First-principles data

[PBEsol] Mg3Zn2CdO6 (P31m, trigonal): theoretical largest Eg near the Fermi energy = 1.279 eV, theoretical gap between the highest occupied and lowest unoccupied levels = 1.279 eV
[r²SCAN] rock-salt AgCl, magnesium incorporated on the silver sublattice, 12.5% Mg: theoretical largest Eg near the Fermi energy = 1.354 eV, theoretical gap between the highest occupied and lowest unoccupied levels = 0.000 eV; vs lab value: undoped AgCl (Fm-3m): band gap 3.25 eV
[AM05] ZrSe2 (P2_1/c, monoclinic): theoretical largest Eg near the Fermi energy = 0.259 eV, theoretical gap between the highest occupied and lowest unoccupied levels = 0.259 eV; vs lab value: ZrSe2 (C6 (CdI2 type), P-3m1): optical gap 1.2 eV (298 K)
[HSE06@PBE] ordered Sn0.5Ge0.5S2, neutral vacant sulfur site in a sheet, 24-atom cell: theoretical largest Eg near the Fermi energy = 1.385 eV, theoretical gap between the highest occupied and lowest unoccupied levels = 1.385 eV
[HSE06@PBE] ordered Cd0.4Zn0.6S0.8Se0.2 (Cm, monoclinic), neutral vacant sulfur site (site 1 of 4), 30-atom cell: theoretical largest Eg near the Fermi energy = 1.427 eV, theoretical gap between the highest occupied and lowest unoccupied levels = 1.427 eV
[HSE06@PBE] ZrO2 (P-3m1, trigonal), nitrogen incorporated on the oxygen sublattice, 8.33% N: theoretical largest Eg near the Fermi energy = 2.630 eV, theoretical gap between the highest occupied and lowest unoccupied levels = 1.988 eV, total spin magnetic moment of the cell = 1 μB, maximum spin magnetic moment on a single atom = 0.263 μB; vs lab value: ZrO2 (phase not stated): band gap 5.8 eV (gate oxide)
[PBE0@PBE] ordered Si0.5Ge0.5 (Pmma, orthorhombic), neutral germanium-on-silicon antisite defect, under -1.2% of biaxial strain in the (100) plane ({110} on the underlying cubic axes), 32-atom cell: theoretical largest Eg near the Fermi energy = 1.469 eV, theoretical gap between the highest occupied and lowest unoccupied levels = 1.469 eV; vs lab value: Si0.5Ge0.5 (alloy, amorphous): optical gap 1.43 eV (film, hydrogenated a-Si,Ge:H, about 50 at.% Ge, magnetron sputtered, Tauc plot)
[revPBE+D3(BJ)] ordered InSb0.75As0.25 (P-43m, cubic), neutral vacant antimony site, 32-atom cell: theoretical largest Eg near the Fermi energy = 0.285 eV, theoretical gap between the highest occupied and lowest unoccupied levels = 0.000 eV
[HSE03] CaCd2P2 (P-3m1): theoretical largest Eg near the Fermi energy = 1.589 eV, theoretical gap between the highest occupied and lowest unoccupied levels = 1.589 eV; vs lab value: band gap 1.58 eV (powder, photoluminescence)
[HSE06@PBE] HfZrO4 (P21): theoretical largest Eg near the Fermi energy = 6.027 eV, theoretical gap between the highest occupied and lowest unoccupied levels = 6.027 eV
[LDA] HgAl2S4 (P-42m), Cl substituting for S, 25% Cl: theoretical largest Eg near the Fermi energy = 0.914 eV, theoretical gap between the highest occupied and lowest unoccupied levels = 0.000 eV
[r²SCAN] Cd3Se2Te (P63mc): theoretical largest Eg near the Fermi energy = 0.603 eV, theoretical gap between the highest occupied and lowest unoccupied levels = 0.603 eV
[r2SCAN+D3(BJ)] ordered GaTe0.5Se0.5 (P-6m2, hexagonal): theoretical largest Eg near the Fermi energy = 0.466 eV, theoretical gap between the highest occupied and lowest unoccupied levels = 0.466 eV; vs lab value: GaTe0.5Se0.5 (alloy, monoclinic, C2/m): band gap 1.8 eV (nanostructure, photoluminescence)
[r²SCAN] NaLiAg2Cl4 (Pmm2), Pb substituting for Li, 1 in 4: theoretical largest Eg near the Fermi energy = 1.929 eV, theoretical gap between the highest occupied and lowest unoccupied levels = 0.000 eV
[PBE0] ordered SiTe0.5S1.5 (C2, monoclinic), neutral vacant sulfur site (site 1 of 2), 36-atom cell: theoretical largest Eg near the Fermi energy = 3.643 eV, theoretical gap between the highest occupied and lowest unoccupied levels = 3.643 eV
[PBE] ordered Ge0.5Si0.5O2 (C222_1, orthorhombic), fluorine incorporated on the oxygen sublattice (site 2 of 2), 1 in 16: theoretical largest Eg near the Fermi energy = 1.671 eV, theoretical gap between the highest occupied and lowest unoccupied levels = 0.890 eV
[HSE06@PBE] Ge3N4 (I-43d, cubic), carbon incorporated on the nitrogen sublattice, 1 in 16: theoretical largest Eg near the Fermi energy = 2.177 eV, theoretical gap between the highest occupied and lowest unoccupied levels = 2.177 eV, total spin magnetic moment of the cell = 1 μB, maximum spin magnetic moment on a single atom = 0.236 μB
[HSE06] wurtzite BeTe (P6_3mc, hexagonal), neutral native beryllium interstitial, 48-atom cell (remark: doubtful): theoretical largest Eg near the Fermi energy = 1.276 eV; vs lab value: undoped BeTe (F-43m): band gap 2.8 eV
[PBEsol] OICl (R-3, rhombohedral): theoretical largest Eg near the Fermi energy = 1.025 eV, theoretical gap between the highest occupied and lowest unoccupied levels = 1.025 eV
[PBEsol] Al3GaAs4 (P-43m), Zn substituting for Ga, 1 in 4: theoretical largest Eg near the Fermi energy = 1.212 eV, theoretical gap between the highest occupied and lowest unoccupied levels = 0.000 eV; vs lab value: undoped Ga0.25Al0.75As (alloy, F-43m): band gap 2.0 eV (300 K, indirect, Schottky barrier photoresponse)
[PBE] Ge2Si (C2/m, monoclinic): theoretical largest Eg near the Fermi energy = 0.239 eV, theoretical gap between the highest occupied and lowest unoccupied levels = 0.239 eV
[PBEsol] ordered Sc2Mg0.5Zn0.5S4 (F-43m, cubic), neutral native zinc interstitial, 28-atom cell: theoretical largest Eg near the Fermi energy = 0.764 eV, theoretical gap between the highest occupied and lowest unoccupied levels = 0.000 eV
[PBE0] SnGe2N4 (P21/m): theoretical largest Eg near the Fermi energy = 3.319 eV, theoretical gap between the highest occupied and lowest unoccupied levels = 3.319 eV
[r²SCAN] GaAl2N3 (Cm, monoclinic), germanium incorporated on the gallium sublattice (site 2 of 2), 1 in 6: theoretical largest Eg near the Fermi energy = 3.331 eV, theoretical gap between the highest occupied and lowest unoccupied levels = 0.000 eV; vs lab value: GaAl2N3 (alloy, P63mc): band gap 4.87 eV (film, optical transmittance and reflectance)